Simulation summary

Pt3PdS8 (R-3m) was studied in r²SCAN+D3(BJ), where its cell parameter a equals 7.044 Å, its lattice constant c equals 16.42 Å, its calculated density equals 6.695 g/cm3 and its average nearest-neighbour interatomic distance equals 2.383 Å. Within DFT-LDA, CdGa2SnAs4 (I-42m) is found to have a calculated energy band gap of 0.00 eV. In experiments on ScN (Fm-3m), the highest zone-centre phonon is 340.7 cm⁻¹ (film, spectroscopic ellipsometry). rock-salt ScN was studied in vdW-DF (remark: without LO-TO splitting), where its ω<sub>max</sub>(Γ) equals 260 cm^-1. Within DFT (PBEsol), Ag<sub>4</sub>SeF<sub>2</sub> (P2<sub>1</sub>/m) is found to have a volume of 16.9 A^3/atom. Within DFT (PBEsol), AuSb<sub>4</sub> (I4<sub>1</sub>/a) (remark: doubtful: it relaxed to a cell whose proportions differ from the given one's by over 8%) is found to have an E<sub>f</sub> of 0.12 eV/atom. Within DFT (PBEsol), ordered Ga<sub>2.5</sub>Al<sub>0.5</sub>NAs<sub>2</sub> (P3m1) is found to have a volume of 18.8 A^3/atom. As measured, unstrained UCdO4 (α, R-3m) has a = 3.864, c = 17.46 Å (powder diffraction). Within r2SCAN meta-GGA, alpha-UCdO<sub>4</sub> (+1.5% (0001) biaxial strain) is found to have a cell parameter a of 3.909 Å, a lattice constant c of 17.29 Å, a calculated density of 9.023 g/cm3, an average nearest-neighbour interatomic distance of 2.152 Å, a distance from uranium to the closest atom in its first coordination shell of 1.968 Å and a maximum first-shell U–neighbour separation r<sub>max</sub> of 2.312 Å. Within MACE-MPA-0 (machine-learned potential), KNa2YCl6 (R3) is found to have an E<sub>f</sub> of -2.17 eV/atom. V5Ru4Co (P4/mmm) (-2.25% biaxial strain in the (001) plane) was studied in r2SCAN meta-GGA, where its magnetic moment per atom equals 0.52 Bohr magnetons per atom. Co<sub>7</sub>Ge (Fm-3m) was studied in DFT (PBEsol), where its volume equals 10.7 A^3/atom. Within SCAN+rVV10, MnAl5 (P-62m) is found to have a volume of 14.0 A^3/atom. Within HSE06 hybrid DFT, FeNi<sub>2</sub>S<sub>4</sub> (C2/m) (remark: doubtful: it includes the strain energy of another functional's geometry) is found to have an E<sub>f</sub> of -0.33 eV/atom. Within HISS, LaMgGa (P6<sub>3</sub>/mmc) is found to have a calculated energy band gap of 0.00 eV. Within DFT-LDA, CaInI3 (P21/m) (remark: doubtful: it includes the strain energy of another functional's geometry) is found to have a relative energy E<sub>rel</sub> (reference: R3m structure) of -77.32 meV per atom. Within HSE03, Cu8AgAu (P2/m) is found to have a calculated energy band gap of 0.00 eV. YGaCO (P6<sub>3</sub>mc) was studied in r2SCAN meta-GGA, where its onset of the high-absorption region (α ≥ 10/μm) equals 3.245 eV, its reflectance (589 nm) equals 24.02 %, its index of refraction n for 589 nm light equals 2.922, its k at 589 nm equals 0.000, its index of refraction n for 193 nm light equals 2.621 and its k at 193 nm equals 1.629. Within HSE06 hybrid DFT, Zr2CuAsP (P3m1) (at 10 GPa) is found to have a volume of 16.0 A^3/atom. When PdSe2 (Pbca) is measured, the volume is 21.20 Å³/atom (diffraction). Within r²SCAN+D3(BJ), PdSe<sub>2</sub> (Fd-3m) is found to have a volume of 22.7 A^3/atom. Within r2SCAN meta-GGA, Ag<sub>7</sub>Cu (Fm-3m) is found to have a DOS within ~0.2 eV of E<sub>F</sub> of 0.277 states/eV per atom. Within HLE16, K2LiAgPbO4 (Cm) (remark: doubtful) is found to have a hole conductivity effective mass (directional harmonic mean) of 4.832 m_0. CaSiN<sub>2</sub> (I-42d) was studied in PBEsol+D3(BJ) (remark: without LO-TO splitting), where its ω<sub>max</sub>(Γ) equals 914 cm^-1. Within rVV10, C4H12Br2CuN20 (P4nc) (remark: without LO-TO splitting) is found to have an ω<sub>max</sub>(Γ) of 3459 cm^-1. Ca3Zn2As4 (C2/m) was studied in HSE06 hybrid DFT, where its E<sub>f</sub> equals -0.95 eV/atom. Within r²SCAN+rVV10, C<sub>6</sub>H<sub>4</sub>ClNO<sub>2</sub> (P-1) (at p = 3 GPa) is found to have a hole conductivity effective mass (directional harmonic mean) of 2.521 m_0.